First-principles data

| Crystal | Symmetry | System | Theory | Remark | Result | measured |
|---|---|---|---|---|---|---|
| V2CoH6 (vanadium cobalt hydride) | Immm, #71 | - | r²SCAN | - | modulus of rigidity 60 GPa; modulus of elasticity 154 GPa | - |
| AlMo4S8 | F-43m | - | r²SCAN | - | formation energy from the elements -1.01 eV/atom | - |
| Ba2CrOsO6 (barium chromium osmium oxide) | Fm-3m, #225 | - | r²SCAN | - | theoretical energy band gap 1.09 eV | - |
| Ag3Fe2O5 (silver iron oxide) | P-1, #2 | - | r2SCAN+U | - | formation energy from the elements -0.95 eV/atom | - |
| FeOCl | Pca21, #29 | - | HSE06 | - | theoretical minimum direct energy gap 3.41 eV | - |
| YScO3 | Pnma | - | HSE06 | - | theoretical energy band gap 6.37 eV | YScO3 (amorphous): band gap = 6.0 eV (film) |
| SrIn2Ta2O7 (strontium indium tantalum oxide) | I4/mmm, #139 | - | HSE06 | - | theoretical energy band gap 2.26 eV | - |
| FePa2O6 | P42/mnm | - | r2SCAN+U | - | ρ_calc 7.93 g/cc; formation energy ΔEcp relative to the most competing phases 50 meV atom⁻¹ | - |
| Be4TeO7 | F-43m, #216 | - | GGA-PBE | - | mean atomic volume 9.4 Å3/atom | volume = 9.06 Å³/atom (diffraction) |
| Lu-Mg-Al compound LuMgAl | Imma, #74 | - | GGA-PBE | - | ρ_calc 5.74 g/cc; formation energy ΔEcp relative to the most competing phases 39 meV atom⁻¹; cohesive energy 3.26 eV/atom; DOS at the Fermi level 0.74 per eV per atom | - |
| Ca-Gd-Mg compound Ca4GdMg4 | I4/mmm, #139 | - | GGA-PBE | - | site magnetic moment (max.) 7.18 μB; saturation magnetization 0.00 T; magnitude of the spin polarization at the Fermi level 0.0 %; min(E_non-FM) − EFM -3 meV per magnetic atom | - |
| CuZrNb2Se6 (copper zirconium niobium selenide) | P63/mcm, #193 | - | r2SCAN+rVV10 | - | ρ_calc 6.54 g/cc; formation energy ΔEcp relative to the most competing phases 75 meV atom⁻¹; cohesive energy 5.00 eV/atom; DOS at the Fermi level 0.39 per eV per atom | - |
| CrV3Se4 | P2/m | - | HSE06 | - | theoretical energy band gap 0.75 eV | - |
| Na2BeSnS4 (sodium beryllium tin sulfide) | Pc, #7 | - | r²SCAN | - | magnetic moment per atom 0.00 μB/atom | - |
| BaAgGe (barium silver germanide) | R32, #155 | - | r²SCAN | - | magnetic moment per atom 0.00 μB/atom | - |
| Ca2RuO4 | Cmce | - | r²SCAN | - | mean atomic volume 12.4 Å3/atom | Ca2RuO4 (Pbca): volume = 12.69 Å³/atom (diffraction) |
| CoBeB (cobalt beryllium boride) | P-62m, #189 | - | r²SCAN | - | site magnetic moment (max.) 0.87 μB; saturation magnetization 0.00 T; magnitude of the spin polarization at the Fermi level 0.0 %; min(E_non-FM) − EFM -8 meV per magnetic atom | - |
| SrPtGe (strontium platinum germanide) | Pnma, #62 | - | r²SCAN | - | formation energy from the elements -0.85 eV/atom | - |
| KCoBr3 (potassium cobalt bromide) | P63/mmc, #194 | - | r2SCAN+rVV10 | - | ρ_calc 4.03 g/cc; formation energy ΔEcp relative to the most competing phases 22 meV atom⁻¹; cohesive energy 3.23 eV/atom | - |
| CaO2 (calcium oxide) | I4/mmm, #139 | - | HSE06 | - | theoretical energy band gap 5.04 eV | - |
| Ca3N2 | C2/m | - | derived from the RPA on formation and cohesion (on PBEsol's orbitals) | - | RPA-calculated energy of formation per atom of nitrogen -1.93 eV | - |
| Li3PS4 | P63mc, #186 | - | HSE06 | - | theoretical energy band gap 3.34 eV | - |
| Ta5GaB2 (tantalum gallium boride) | I4/mcm, #140 | - | GGA-PBE | - | mean atomic volume 14.5 Å3/atom | - |
| NiAs-type CuSn | P63/mmc, #194 | - | rev-vdW-DF2 | - | formation energy from the elements -0.04 eV/atom | - |
| Ba-In-Sn compound Ba3In2Sn2 | Immm, #71 | - | the RPA on formation and cohesion (on PBEsol's orbitals) | from fcc In and white Sn | random-phase-approximation (RPA) formation energy -0.67 eV/atom | - |
| K4PbO4 (potassium lead oxide) | I-42m, #121 | - | r²SCAN | - | formation energy from the elements -1.30 eV/atom | - |
| LiCoPdF6 (lithium cobalt palladium fluoride) | Cmmm, #65 | element: Co | r2SCAN+U+V | - | average linear-response Hubbard U (r2SCAN) 5.05 eV; average metal–ligand intersite Hubbard V from linear response (r2SCAN) 0.63 eV | - |
| CaPt2Ge (calcium platinum germanide) | P63/mmc, #194 | - | r2SCAN+rVV10 | - | magnetic moment per atom 0.00 μB/atom | - |
| Ti2CCl2 MXene | - | - | r2SCAN+rVV10 | - | mean atomic volume 15.4 Å3/atom | - |
| Dy-Pd-Ga compound DyPd2Ga | Fm-3m, #225 | - | GGA-PBE | - | mean atomic volume 18.2 Å3/atom | - |
| Hg3FeSe4 (mercury iron selenide) | R3m, #160 | - | r²SCAN | - | magnetic moment per atom 0.00 μB/atom | - |
| FeVO(PO4) | P-1, #2 | - | r2SCAN+U | - | formation energy from the elements -2.31 eV/atom | - |